First-principles data

| Compound | Symmetry | Case | Method | Remark | Result | measured |
|---|---|---|---|---|---|---|
| Cu5W | P6322 | +1.8% [1-100]/[11-20] shear strain | DFT-PBEsol | - | density of electronic states g(E) within roughly 0.4 eV on either side of the Fermi level 0.655 states/eV per atom; strain energy per atom 0.718 meV atom⁻¹; tangential stress 1.082 GPa | - |
| ZrNbO4 | Pmn21 | - | DFT-r2SCAN | - | density of electronic states g(E) within roughly 0.4 eV on either side of the Fermi level 0.379 states/eV per atom | - |
| ZrHfSi2 | Pmmn | - | PET-OMAD-S (machine-learned potential) | - | formation energy per atom -0.6 eV atom⁻¹ | - |
| AlPbS2F | P4/mmm | +2.25% [001]/[100] shear strain | rSCAN | - | strain energy per atom 1.540 meV atom⁻¹; tangential stress 1.262 GPa | - |
| Bi2AlFeO6 | R3 | on the lattice of Bi2RuFeO6 | DFT-r2SCAN | - | largest single-site spin moment (m_max) 4.089 μB | - |
| PtCoPAs | Pmm2 | using the CoNiPAs cell parameters | DFT-PBEsol | - | density of electronic states g(E) within roughly 0.2 eV on either side of the Fermi level 0.488 states/eV per atom | - |
| Tl2OsCl3Br3 | Fmm2 | - | DFT-r2SCAN | - | density of electronic states g(E) within roughly 0.2 eV on either side of the Fermi level 0.368 states/eV per atom; spin polarization ratio near the Fermi energy -99.97 %; largest single-site spin moment (m_max) 1.477 μB | - |
| MgKAs | P4/nmm | -3% biaxial strain parallel to (100) | PET-OMAD-S (machine-learned potential) | - | strain energy per atom 10.16 meV atom⁻¹; mean in-plane stress σ∥ (positive = tensile) -2.164 GPa | - |
| Zn2CuMg3O6 | P3m1 | - | DFT-PBEsol | - | net magnetization 0.0 Bohr magnetons per atom | - |
| ordered Sn0.5Si0.5O2 | Cc | uniaxial strain ε = +2.4% along [010] | DFT-r2SCAN | - | average volume per atom 17 Å3/atom | - |
| HgCd5Se6 | Cm | uniaxial strain ε = +1.2% along [100] | SevenNet-l3i5+D3(BJ) (machine-learned potential) | - | average volume per atom 29 Å3/atom | - |
| MnP-type vanadium monoarsenide | - | +1% biaxial strain parallel to (010) | DFT-PBE | - | average volume per atom 16 Å3/atom | - |
| CdNiV | Amm2 | - | DFT-PBE | - | net magnetization 0.0 Bohr magnetons per atom | - |
| InBSeF4 | F-43m | - | DFT-PBE | - | average volume per atom 15 Å3/atom | - |
| zinc-blende GaN | F-43m | - | DFT-r2SCAN | - | average volume per atom 11 Å3/atom | GaN (P63mc): volume = 11.52 Å³/atom (diffraction) |
| ordered Sn0.25Si0.75O2 | C2 | - | rigid-ion Morse (force field) | - | wavenumber of the lowest-lying optical phonon at the Brillouin zone centre (negative if imaginary) 87.47 cm⁻¹ | - |
| cubic lanthanum aluminum oxide | Pm-3m | uniaxial strain ε = +1% along [110] | SCAN | - | electron effective mass m* 0.55 m_0 | - |
| TaS2 (tantalum disulphide) | - | isolated sheet, -1% in-plane biaxial strain | DFT-PBE | - | work function φ 5.9 eV | - |
| anti-CdI2-type argentous oxide | - | +1.5% biaxial strain parallel to (0001) | PET-MAD-S 1.6 (machine-learned potential) | without LO-TO splitting | top zone-centre optical mode 315 cm⁻¹ | unstrained Ag2O (Pn-3m): highest zone-centre phonon = 540 cm⁻¹ (powder, 300 K, far-infrared absorption) |
| ReWS4 | P-6m2 | using the WReSe4 cell parameters | rev-vdW-DF2 | - | density of electronic states g(E) within roughly 0.2 eV on either side of the Fermi level 0.432 states/eV per atom | - |
| SnTi2O6 | C2 | - | DFT-PBE | - | theoretical min. direct gap 3.507 eV | - |
| Ti3CoLa2O10 | I-4m2 | - | PBE+U | - | net magnetization 0.2 Bohr magnetons per atom | - |
| CuPt-ordered Ga0.5Al0.5As | - | - | PW91 | - | theoretical min. direct gap 0.662 eV | - |
| SnZrSe4 | P-3m1 | (0001) biaxial strain, ε∥ = +2%, ε⊥ = 0 | DFT-PBE | - | theoretical band-gap energy 0.4 eV | - |
| BiSb3S3Te3 | - | isolated sheet | DFT-HSE06 | - | theoretical band-gap energy 1.1 eV | - |
| ZnTe (zinc telluride) | F-43m | -0.5% biaxial strain parallel to (001) | PET-OMat-S (machine-learned potential) | - | average volume per atom 29 Å3/atom | unstrained ZnTe (F-43m): volume = 28.22 Å³/atom (diffraction) |
| VAlO3 | R32 | - | revPBE | - | net magnetization 0.4 Bohr magnetons per atom | - |
| Cu5IrWTi3 | Amm2 | under an applied pressure of 4 GPa | DFT-PBEsol | - | density of electronic states g(E) within roughly 0.2 eV on either side of the Fermi level 0.676 states/eV per atom | - |
| W7Mo | C2/m | +2.4% biaxial strain in the (001) plane | DFT (LDA) | - | theoretical band-gap energy 0.0 eV | - |
| Sn3WO8 | Pmmm | - | PET-OMAD-S (machine-learned potential) | - | average volume per atom 12 Å3/atom | - |
| CuAu-ordered Ga0.5In0.5P | P-4m2 | - | DFT-PBEsol | - | formation energy per atom -0.3 eV atom⁻¹ | - |
| wurtzite indium mononitride | P63mc | -1.5% biaxial strain parallel to (0001) | DFT-PBEsol | - | strain energy per atom 5.931 meV atom⁻¹; mean in-plane stress σ∥ (positive = tensile) -3.943 GPa | - |